Computed values

When Cu4ZnAl (space group Amm2, #38) is calculated with r²SCAN, the volume is 12.2 Å³/atom.

When KSr2YTe4 (space group Cmmm, #65) is calculated with r²SCAN+rVV10, the volume is 36.1 Å³/atom.

When CoNi3Pt2 (space group Pm, #6) is calculated with r²SCAN, the volume is 12.5 Å³/atom.

We ran r²SCAN+rVV10 on KPt2B (space group P4/mmm, #123) and found that its volume is 21.7 Å³/atom.

When BaZnO2 (space group P3121, #152) is calculated with r²SCAN, the volume is 16.8 Å³/atom. In the lab, it shows a volume of 17.00 Å³/atom (diffraction).

When MnU4N8 (space group I4/mmm, #139) is calculated with r²SCAN, the volume is 12.1 Å³/atom.

We ran r²SCAN+U+rVV10 on Fe9Si12B3O40NH8 (space group Cm, #8) and found that its volume is 14.2 Å³/atom.

When Zr2O(AsO4)2 (space group Cmce, #64) is calculated with r²SCAN0, the volume is 14.2 Å³/atom.